When Ca$_{6}$HfS$_{8}$ (Fm$\bar{3}$m, No. 225) is calculated with optB88-vdW, the formation energy is -2.31 eV/atom. When LaAgZn$_{2}$ (Fm$\bar{3}$m, No. 225) is calculated with optB88-vdW, the formation energy is -0.27 eV/atom. We ran PET-OMat-S (machine-learned potential) on La2PtNiN (P4/mmm) and found that its formation energy is -0.97 eV/atom. When LiAg$_{2}$AlF$_{6}$ (Fm$\bar{3}$m, No. 225) is calculated with HSE06, the formation energy is -2.58 eV/atom. We ran LDA on TiHfGe (P4/nmm, No. 129) (remark: doubtful: it includes the strain energy of another functional's geometry) and found that its formation energy is -0.45 eV/atom. When B$_{4}$NPAs$_{2}$ (P$\bar{4}$m2, No. 115) is calculated with r²SCAN, the formation energy is -0.05 eV/atom. We ran SevenNet-l3i5 (machine-learned potential) on Cs$_{3}$CuF$_{6}$ (P$\bar{1}$, No. 2) (remark: doubtful) and found that its formation energy is -2.31 eV/atom. We ran rev-vdW-DF2 on ordered ZrTa$_{0.5}$Nb$_{0.5}$Ge (P$\bar{4}$m2, No. 115) and found that its formation energy is -0.62 eV/atom. We ran r²SCAN on ScAg (Cmcm) and found that its formation energy is -0.24 eV/atom. Measurements on ScAg (Pm-3m) find a formation enthalpy of -52.5 kJ/mol. We ran r2SCAN+SOC on ordered Sc$_{2}$In$_{0.5}$Ga$_{0.5}$C (P$\bar{6}$m2, No. 187) and found that its formation energy is -0.70 eV/atom. When Rb$_{2}$NaRhBr$_{6}$ (P$\bar{3}$m1, No. 164) is calculated with PET-MAD-S 1.6 (machine-learned potential), the formation energy is -1.52 eV/atom. When Hg3ZnTe4 (I-42m) is calculated with PET-MAD-S 1.6 (machine-learned potential), the formation energy is -0.31 eV/atom. When Ba$_{2}$Sr$_{2}$AsSbBr$_{2}$ (P2/m, No. 10) is calculated with HSE06, the formation energy is -1.72 eV/atom. We ran optPBE-vdW on CrB-type zirconium monosilicide and found that its formation energy is -0.87 eV/atom. Experiment gives ZrSi (phase not stated) a formation enthalpy of -155 kJ/mol, or -0.802 eV/atom (298 K). When ordered AlP$_{0.25}$As$_{0.5}$Sb$_{0.25}$ (I$\bar{4}$, No. 82) is calculated with LDA, the formation energy is -0.40 eV/atom. We ran LDA on In$_{3}$ScAl$_{2}$Sb$_{6}$ (Pmm2, No. 25) (remark: doubtful: it includes the strain energy of another functional's geometry) and found that its formation energy is -0.17 eV/atom. When ordered Hg$_{0.8}$Zn$_{0.2}$S (I$\bar{4}$m2, No. 119) is calculated with SevenNet-0 (machine-learned potential), the formation energy is -0.25 eV/atom. We ran HSE06+D3(BJ) on ScSbSeTe$_{2}$ (C2/m, No. 12) and found that its formation energy is -0.95 eV/atom. When Y2Au2In (Cmmm) is calculated with LDA, the formation energy is -0.82 eV/atom. When In$_{3}$AlGa$_{2}$P$_{5}$Bi (Cm, No. 8) is calculated with HSE06, the formation energy is -0.33 eV/atom. We ran PET-OMAD-S (machine-learned potential) on ScLiSe$_{2}$ (R3m, No. 160) and found that its formation energy is -1.56 eV/atom. When AlBiO2 (C2/m) is calculated with optB88-vdW (remark: doubtful: it includes the strain energy of another functional's geometry), the formation energy is -2.16 eV/atom. When Cs5AuO2Se (P4/mmm) is calculated with SevenNet-l3i5 (machine-learned potential), the formation energy is -1.03 eV/atom. We ran r²SCAN on HfTiAg (P4/nmm, No. 129) and found that its formation energy is -0.07 eV/atom.